First-principles data

Within DFT-HSE06, SrZr3O6 (space group R32) (remark: doubtful: the step to a band edge, which was taken from another method's bands, may not hold here) is found to have a calculated electronic band gap of 0.4 eV. MgCd2S2Se (space group P3m1, #156) was studied in DFT-PBE, where its calculated electronic band gap equals 1.4 eV. Within DFT-HSE06, SnSiO4 (space group F-43m) (on the lattice of TiSiO4) is found to have a calculated electronic band gap of 5.5 eV. AgTaP2 (space group R-3m, #166) was studied in DFT (LDA), where its calculated electronic band gap equals 0.0 eV. Within DFT-PBEsol, Zr2AlC MAX phase (space group P63/mmc) is found to have a calculated electronic band gap of 0.0 eV. Within mBJ, BeZnO2 (space group Pmn2_1, #31) ((001) plane strained biaxially by -3%) is found to have a calculated electronic band gap of 4.0 eV. Within DFT-PBEsol, Fe2CoPd5 (space group P4/mmm, #123) ((100) plane strained biaxially by +0.75%) is found to have a calculated electronic band gap of 0.0 eV. InS (space group Pnnm) (started as Pnnm) was studied in HSE06@PBE, where its calculated electronic band gap equals 2.1 eV. Measurements on it find a band gap of 2.07 eV (β, orthorhombic, indirect). La2YLuO6 (space group Pm, #6) (uniaxial strain ε = -1% along [001]) was studied in DFT-PBE, where its calculated electronic band gap equals 4.1 eV. BaAgAs (space group P6_3/mmc, #194) ([0001] axis strained by +1.5%, remaining dimensions unchanged) was studied in TPSS, where its calculated electronic band gap equals 0.0 eV. Within HSEsol, H4MnO2Cl2 (space group C2/m, #12) is found to have a calculated electronic band gap of 4.9 eV. Within DFT-PBEsol, Pt3Cd7 (space group Im-3m, #229) (constrained to the Pt3In7 lattice) is found to have a calculated electronic band gap of 0.0 eV. In2GaAlO6 (space group Cm, #8) was studied in HSE06@PBE, where its calculated electronic band gap equals 2.8 eV. Within DFT-HSE06, Pb2NiWO6 (space group Fm-3m, #225) (uniaxial strain ε = -2% along [001]) is found to have a calculated electronic band gap of 3.3 eV. CrS2 (space group Fd-3m) (+3% biaxial strain in the (001) plane, other dimensions held) was studied in DFT-PBEsol, where its calculated electronic band gap equals 0.0 eV. Within HSE06@PBE, a sheet of Bi2InSb3Te9 is found to have a calculated electronic band gap of 0.8 eV. KCu3O2 (space group R-3m, #166) (P = 2.5 GPa) was studied in HSE03, where its calculated electronic band gap equals 2.8 eV. Within DFT-HSE06, NaBiO2 (space group R-3m) is found to have a calculated electronic band gap of 1.9 eV. Within vdW-DF-cx, InGa3Se3S (space group P3m1, #156) (+2% equibiaxial strain in (0001), other strain components zero) is found to have a calculated electronic band gap of 0.3 eV. SnCSi2O8 (space group C2, #5) ((001) plane strained biaxially by -0.75%) was studied in SCAN, where its calculated electronic band gap equals 3.4 eV. Within DFT-PBE, HfZrTiN3 (space group P3m1, #156) ((0001) plane strained biaxially by -0.5%) is found to have a calculated electronic band gap of 0.0 eV. KSnSb (space group P6_3mc, #186) was studied in DFT-PBEsol, where its calculated electronic band gap equals 0.3 eV. As measured, KSnSb (P63mc) has an optical gap of 0.54 eV (from a Tauc plot for an indirect gap, at an unstated temperature, by diffuse reflectance). Within rev-vdW-DF2, NbW2GeSi5 (space group Cm, #8) is found to have a calculated electronic band gap of 0.0 eV. Within DFT (LDA), Ba2HgZnO4 (space group P4/mmm, #123) ((001) plane strained biaxially by -2%) is found to have a calculated electronic band gap of 0.0 eV. rhombohedral GaLaO3 (space group R-3c, #167) ((0001) plane strained biaxially by +2.4%) was studied in HSE06@PBE, where its calculated electronic band gap equals 4.4 eV. In experiments on unstrained GaLaO3 (Pnma), the band gap is 4.4 eV. Be2Ta (space group Fd-3m) (at 9 GPa) was studied in PW91, where its calculated electronic band gap equals 0.0 eV. In3BSb4 (space group Pm, #6) was studied in DFT-PBE, where its calculated electronic band gap equals 0.0 eV. GeSi5N8 (space group I-4, #82) ((110) plane strained biaxially by +1%) was studied in HSE06@PBE, where its calculated electronic band gap equals 5.0 eV. Within DFT-PBEsol, Pt4As7Sb (space group R3, #146) is found to have a calculated electronic band gap of 0.0 eV. Cd2SSe (space group P-4m2, #115) ((001) plane strained biaxially by -1.2%) was studied in HSE06@PBE, where its calculated electronic band gap equals 1.5 eV. Pd4SiGe3 (space group R3) was studied in LDA (VWN), where its calculated electronic band gap equals 0.0 eV. Within DFT-PBEsol, Re3As2S3 (space group P-62m, #189) is found to have a calculated electronic band gap of 0.0 eV.